In the lab, bulk Zr (P63/mmc) shows a band gap of 0 eV (a metal, no gap). DFT-r2SCAN gives the (10-11) surface of α-Zr in P63/mmc (9.9 Å film) a calculated E_gap of 0.0 eV.
DFT-PBE predicts that Cu substituting for Sn in Sn2STe in R-3m (1 in 14) has a calculated HOMO-LUMO gap of 0.000 eV.
PET-OMAD-S+D3(BJ) (machine-learned potential) predicts that W2Mo3S3Se7 in Cm, no. 8 (remark: without LO-TO splitting) has a highest phonon wavenumber at q = 0 (without LO–TO splitting) of 425 cm^-1.
PBE+D3(BJ) gives a neutral vacant S site in HfTiSSe3 in P3m1, no. 156 (24-atom host supercell) a N(E) within ~0.4 eV of EF of 0.379 states/eV per atom.
PBE+D3(BJ) gives the (100) face of Rb2S3 (rubidium trisulfide) in Cmc21, no. 36 (7.4 Å slab) a CBM depth below vacuum of 2.7 eV.
DFT-PBEsol predicts that the (110) face of HfSiO4 (hafnium orthosilicate) in I41/amd, no. 141 (6.9 Å slab) (remark: doubtful: it includes the strain energy of another functional's geometry) has a surface energy σ of 1.5 J/m^2.
Measurements on Sn (Fd-3m) find a = 6.49 Å (α (grey, cubic)) and a density of 5.75 g/cm³ (grey, diamond, 298 K). DFT-PBEsol predicts that α-tin has an a of 6.541 Å, a volumetric mass density of 5.635 g/cm3, a ⟨dNN⟩ of 2.832 Å and a mean interatomic distance between tin and its 4 nearest neighbouring atoms of 2.832 Å.
DFT-PBE gives the (001) surface of PdAl in P213 (4.9 Å film) a surface energy σ of 1.4 J/m^2.